DFT results

MgAuP in Pnma
functional: DFT (PBE)
lowest optical phonon at the zone centre (negative if imaginary): -33.40 cm⁻¹

MgCdSe2 in P3m1, P3m1 order with 25% unlike pairs
functional: PET-OMat-S (machine-learned potential)
energy relative to the P63mc order: -0.819 meV/atom

CdMgGa4O8 in F-43m, +1% biaxial strain in the (001) plane
functional: DFT (PBEsol)
remark: doubtful
hole mass (harmonic mean over directions): 1.026 m_e

baddeleyite-type HfO2
functional: MACE-MPA-0+D3(BJ) (machine-learned potential)
energy relative to the fluorite structure: -55.06 meV/atom

In2AlN3 in P-3m1, at 8 GPa
functional: GW (G0W0 from PBE)
calculated smallest direct gap: 1.916 eV

Ti in Im-3m
functional: DFT (LDA)
density of states within about 0.2 eV of the Fermi level: 2.019 states/eV per atom
mean Fermi velocity: 3.296 10⁵ m/s

Ga3AlO6 in Cm
functional: DFT (PBEsol)
calculated smallest direct gap: 2.813 eV
expt.: Al0.5Ga1.5O3 (alloy, monoclinic beta, C2/m): band gap = 5.15 eV (film, XPS energy loss onset)

Mg3SiGe2N6 in P31m, P31m order with 67% unlike pairs
functional: PBE0
calculated band gap: 2.53 eV

BaAu3Ga4 in P4/mmm
functional: DFT (LDA)
remark: doubtful: it includes the strain energy of another functional's geometry
energy of formation: -0.47 eV per atom

NbPBr in P-6m2
functional: DFT (PBE)
density of states within about 0.4 eV of the Fermi level: 0.680 states/eV per atom

CdHgSeTe in R3m, at 3 GPa
functional: DFT (PBE)
remark: without LO-TO splitting
top optical phonon: 166 cm⁻¹

B2 RhAl in Pm-3m, at 2.5 GPa
functional: DFT (PBEsol)
density of states within about 0.2 eV of the Fermi level: 0.261 states/eV per atom
mean Fermi velocity: 5.768 10⁵ m/s
Drude plasma energy (mean over directions): 4.942 eV
resistivity times mean free path, ρλ (mean over directions): 16.96 10⁻¹⁶ Ω m²